Computed values

3R-WS2 in R3m, +3% biaxial strain in the (0001) plane | rev-vdW-DF2 | cell volume per atom 19 A^3/atom; vs observed: unstrained WS2 (R3m): volume = 17.74 Å³/atom (diffraction)